Calculated properties

According to vdW-DF, VTaHf2S4Se4 (No. 12) has a density of states within about 0.4 eV of the Fermi level of 0.374 states/eV per atom, a spin polarisation near the Fermi level of 65.80 % and a largest spin moment on one atom of 1.713 μB.
According to DFT-LDA, TlAsTe2 (No. 160) has a lowest optical phonon at the zone centre (negative if imaginary) of 48.88 cm⁻¹.
According to hybrid DFT (HSE06), Ga3AsSb2 (No. 156) (at a pressure of 4 GPa) (remark: doubtful) has a calculated smallest direct gap of 0.211 eV.
According to PET-OMat-S (machine-learned potential), Au4Hf (No. 87) (+0.5% [001] uniaxial strain) has an energy relative to the unstrained cell of 0.066 meV/atom and a uniaxial stress, positive in tension of 0.235 GPa.
According to DFT (PBEsol), Cd3BeSe2Te2 (No. 25) has a calculated band gap of 0.65 eV.
According to TM, VNaTe3 (No. 20) has an energy of formation of -0.41 eV per atom.
At the DFT (PBEsol) level, Zn3Pt (No. 123) shows a bulk modulus of 121 GPa.
At the PET-OMat-S (machine-learned potential) level, Pb3Si2 (No. 166) shows an energy of formation of 0.40 eV per atom.
According to optB88-vdW, YSbSe (I4/mmm) has a volume of 26.0 Å³ per atom.
At the vdW-DF-cx level, HfSnPtSe5S (P1) (remark: doubtful) shows a mean electron mass of 0.78 electron masses.
At the PET-MAD-S 1.6 (machine-learned potential) level, GaAgSTe (No. 9) shows an elastic Debye temperature of 198.6 K.
According to PBEsol+SOC, NiRuCoAl (No. 47) has a density of states within about 0.2 eV of the Fermi level of 1.087 states/eV per atom, a largest spin moment on one atom of 1.678 μB and a largest orbital moment on one atom, in size of 0.101 μB.
At the LAK level, Ca2BaSi6 (No. 148) shows a density of states within about 0.4 eV of the Fermi level of 0.135 states/eV per atom.
According to hybrid DFT (HSE06), GeSn6C (No. 156) has a density of states within about 0.2 eV of the Fermi level of 0.221 states/eV per atom.
At the hybrid DFT (HSE06) level, TaBa2RbO5 (No. 71) ((010) plane strained biaxially by +0.8%) shows a calculated smallest direct gap of 4.750 eV.
At the vdW-DF-C09 level, matlockite-type BaFBr (P4/nmm) shows a volume of 24.7 Å³ per atom. As measured, BaFBr (P4/nmm) has a volume of 25.20 Å³/atom (diffraction).